{"compound": "GaAl2N3", "space_group": "P3m1", "method": "DFT (PBEsol)", "calculated smallest direct gap [eV]": 2.779, "expt.": "GaAl2N3 (alloy, P63mc): band gap 4.87 eV (film, optical transmittance and reflectance)"}
{"compound": "Sr2HfTiO6", "space_group": "Amm2", "system": "uniaxial strain ∥ [100]: -2.4%", "method": "MACE-MPA-0 (machine-learned potential)", "energy relative to the unstrained cell [meV/atom]": 6.026, "uniaxial stress, positive in tension [GPa]": -5.989}
{"compound": "HfTiO4", "space_group": "C2/m", "system": "+3% uniaxial strain along [010], other dimensions held", "method": "DFT (PBEsol)", "electron effective mass [electron masses]": 0.83}
{"compound": "ordered HgSe0.2Te0.8", "space_group": "R3m", "method": "DFT (PBEsol)", "formation energy [eV per atom]": -0.15}
{"compound": "beta-Si3N4", "space_group": "P63/m", "system": "+1% uniaxial strain along [1-100]", "method": "DFT (PBE)", "mean transverse strain [%]": -0.265}
{"compound": "CoPdGe2", "space_group": "P21", "system": "-3% biaxial strain in the (001) plane, other dimensions held", "method": "DFT (PBE)", "calculated band gap [eV]": 0.00}
{"compound": "Ag2GaAlO4", "space_group": "C2/m", "system": "at a pressure of 10 GPa", "method": "DFT (PBEsol)", "hole mass (harmonic mean over directions) [m_e]": 1.104}
{"compound": "PtGe", "space_group": "F-43m", "method": "PET-OMAD-S (machine-learned potential)", "volume [Å³ per atom]": 21.3, "expt.": "PtGe (Pnma): volume 16.14 Å³/atom (diffraction)"}
{"compound": "tetragonal Nb4N3", "system": "(001) in-plane biaxial strain of -3.6%", "method": "PET-OMat-S (machine-learned potential)", "volume [Å³ per atom]": 11.6}
{"compound": "CdO", "system": "nanosheet, isotropic in-plane strain of -1.2%", "method": "DFT (PBE)", "highest zone-centre vibration of the computed cell [cm⁻¹]": 483.4, "energy relative to the unstrained cell [meV/atom]": 3.367, "mean in-plane stress, positive in tension [N/m]": -0.825}
{"compound": "Zn3Cu2O4Cl2", "space_group": "I4/mmm", "method": "r²SCAN+D3(BJ)", "calculated band gap [eV]": 0.00}
{"compound": "Hf2Mo2CN3", "space_group": "P-6m2", "method": "DFT (PBE)", "density of states within about 0.2 eV of the Fermi level [states/eV per atom]": 0.493}
{"compound": "Pt3Ni3Sb2", "space_group": "P-4m2", "method": "DFT (PBEsol)", "formation energy [eV per atom]": -0.17}
{"compound": "NaNdS2", "space_group": "R-3m", "system": "(0001) in-plane biaxial strain of +1%", "method": "DFT (PBE)", "lattice constant a [Å]": 4.172, "lattice constant c [Å]": 19.73, "density [g/cm³]": 3.876, "mean distance to the nearest neighbour [Å]": 2.878, "shortest distance from Nd to its first shell of neighbours [Å]": 2.838, "longest distance from Nd to its first shell of neighbours [Å]": 2.838, "expt.": "unstrained NaNdS2 (α-NaFeO2 type, R-3m): a = 4.1, c = 19.9 Å (X-ray diffraction)"}
{"compound": "K2PdC2", "space_group": "P-3m1", "system": "(10-10) in-plane biaxial strain of -2.25%", "method": "DFT (PBEsol)", "lowest optical phonon at the zone centre (negative if imaginary) [cm⁻¹]": 51.81}
{"compound": "Cd7Sn", "space_group": "P4/mmm", "system": "+3% shear strain between [001] and [100]", "method": "DFT (r2SCAN)", "density of states within about 0.2 eV of the Fermi level [states/eV per atom]": 0.348, "shear stress [GPa]": -0.361}
{"compound": "EuGaAl3", "space_group": "I-4m2", "system": "-2% biaxial strain in the (001) plane", "method": "DFT (PBEsol)", "strain normal to the (001) plane [%]": 1.679}
{"compound": "GeSSe", "space_group": "P3m1", "method": "DFT-LDA", "shear modulus (Hill average) [GPa]": 21.40, "Young's modulus (Hill average) [GPa]": 55.70, "elastic constant C11 [GPa]": 128.6, "elastic constant C12 [GPa]": 56.66, "elastic constant C13 [GPa]": 27.32, "elastic constant C33 [GPa]": 37.34}
{"compound": "PbWS3Se", "space_group": "P3m1", "system": "at 3 GPa", "method": "DFT (PBE)", "density of states within about 0.2 eV of the Fermi level [states/eV per atom]": 0.589}
{"compound": "CdSiSe2", "space_group": "P-6m2", "system": "-3% axial strain along [0001] at fixed cross-section", "method": "rev-vdW-DF2", "mean distance to the nearest neighbour [Å]": 2.508, "shortest distance from Cd to its first shell of neighbours [Å]": 2.685, "longest distance from Cd to its first shell of neighbours [Å]": 2.730}
{"compound": "ordered In0.125Al0.875N", "space_group": "Cmmm", "method": "DFT (PBEsol)", "density [g/cm³]": 4.865, "mean distance to the nearest neighbour [Å]": 2.009, "lattice constant a [Å]": 5.851, "lattice constant b [Å]": 8.271, "lattice constant c [Å]": 5.865, "mean distance from the In site to its 6 nearest neighbours [Å]": 2.178}
{"compound": "GaAlO3", "space_group": "R-3", "method": "DFT (PBEsol)", "lattice constant a [Å]": 4.888, "lattice constant c [Å]": 13.26, "density [g/cm³]": 5.253, "mean distance to the nearest neighbour [Å]": 1.885}
{"compound": "ScAlO3", "space_group": "R-3c", "method": "PW91", "calculated band gap [eV]": 3.91}
{"compound": "BaPbSn2O6", "space_group": "P4/mmm", "method": "DFT (PBEsol)", "formation energy [eV per atom]": -1.86}